Calculated properties

We ran DFT (PBEsol) on hexagonal Al4LaTi in P6/mmm (remark: without LO-TO splitting) and found that its highest optical phonon frequency at Γ is 374 cm⁻¹.

We ran rigid-ion Morse (force field) on tetragonal ordered Sr0.5Ca0.5TiO3 in I-42m (-4.5% biaxial strain in the (001) plane, other dimensions held) and found that its energy difference ΔE with respect to the unstrained lattice is 64.19 meV atom⁻¹ and its mean in-plane normal stress in the tension-positive convention is -22.00 GPa.

When wurtzite BeTe in P6_3mc is calculated with DFT (PBE), the theoretical band gap is 2.2 eV. In experiments on BeTe (zinc blende, F-43m), the band gap is 2.8 eV (300 K, indirect, optical reflection).

We ran DFT-LDA on trigonal BGaInN3 in P3m1 and found that its average DOS within approximately ±0.4 eV of the Fermi level is 0.385 states/eV per atom.

We ran PET-OMat-S (machine-learned potential) on orthorhombic NbSi8W3 in Immm and found that its lowest zone-center optical phonon frequency (negative if imaginary) is 145.6 cm⁻¹.

When monoclinic HfO2 is calculated with revPBE (remark: doubtful: it includes the strain energy of another functional's geometry), the enthalpy of formation is -3.3 eV per atom. In the lab, it shows a formation enthalpy of -1144.7 kJ/mol (monoclinic, 298 K).

We ran DFT (PBE) on monoclinic AlIn4N3Sb2 in Cm and found that its enthalpy of formation is -0.1 eV per atom.

We ran r2SCAN meta-GGA on cubic MnRu2Sn in Fm-3m (remark: not the ground state) and found that its average DOS within approximately ±0.2 eV of the Fermi level is 0.790 states/eV per atom, its Fermi-surface average of vF is 3.102 10⁵ m/s, its spin polarization ratio near the Fermi energy is 83.86 %, its polycrystalline shear modulus in the Voigt-Reuss-Hill approximation is 102.9 GPa, its isotropic Young's modulus in the Voigt–Reuss–Hill (VRH) scheme is 264.2 GPa and its C11 is 306.2 GPa.

When ZnSe in P4/nmm is calculated with Stillinger-Weber (force field) (remark: doubtful: it includes the strain energy of another functional's geometry), the energy difference ΔE with respect to the zincblende phase is 1047 meV atom⁻¹.

When monoclinic BiGePd2 in Cm (at 7.5 GPa) is calculated with RPBE, the average DOS within approximately ±0.2 eV of the Fermi level is 0.325 states/eV per atom.

We ran r2SCAN meta-GGA on SrCaSn2O6 in Fm-3m (remark: doubtful: it includes the strain energy of another functional's geometry) and found that its enthalpy of formation is -2.4 eV per atom.

When hexagonal AlBN2 in P-62m is calculated with rev-vdW-DF2, the average volume per atom is 11 A^3/atom.

We ran DFT (PBE) on C2GeSi in R3m and found that its average volume per atom is 11 A^3/atom.

When orthorhombic ordered NiGe0.5Si0.5 in Pmn2_1 (-1% biaxial strain in the (001) plane) is calculated with DFT (PBEsol), the average volume per atom is 12 A^3/atom.

When ice VIII (H2O) in I4_1/amd is calculated with HSE06@PBE, the theoretical direct gap Eg,dir is 7.538 eV. When H2O (ice, P63/mmc) is measured, the optical gap is 7.4 eV (ultraviolet absorption edge).

When Y6GaAlC2 in P4/mmm is calculated with r2SCAN meta-GGA (remark: doubtful), the average DOS within approximately ±0.2 eV of the Fermi level is 0.137 states/eV per atom.

When a sheet of ZrSnS4 is calculated with DFT (PBE), the ionization potential is 6.6 eV.

When rhombohedral CuIMgP in R3m is calculated with r²SCAN+D3(BJ), the net spin moment is 0.1 μB per atom.

We ran DFT (PBEsol) on Zn6PAs3 in R-3m (remark: doubtful) and found that its average DOS within approximately ±0.2 eV of the Fermi level is 0.192 states/eV per atom.

When Cd3HgS4 in P3m1 (+1% uniaxial strain along [11-20]) is calculated with PBE0@PBE, the theoretical band gap is 2.2 eV.

We ran PBE+U on tetragonal KLaO6Ti2 in P4/mmm and found that its theoretical band gap is 2.3 eV.

We ran rigid-ion Morse (force field) on cuprite Cu2O (+0.75% uniaxial strain along [001]) (remark: without LO-TO splitting) and found that its highest optical phonon frequency at Γ is 711 cm⁻¹. In the lab, unstrained Cu2O (cuprite, Pn-3m) shows a highest zone-centre phonon of 605 cm⁻¹ (single crystal, infrared reflectance with Kramers-Kronig transformation).

We ran DFT (PBE) on trigonal O6ScTi2Y in P3m1 and found that its average DOS within approximately ±0.2 eV of the Fermi level is 0.246 states/eV per atom.

We ran GFN1-xTB (tight binding) on orthorhombic AlB3N2P2 in Amm2 (remark: doubtful: it relaxed to a cell whose proportions differ from the given one's by over 8%) and found that its average volume per atom is 11 A^3/atom.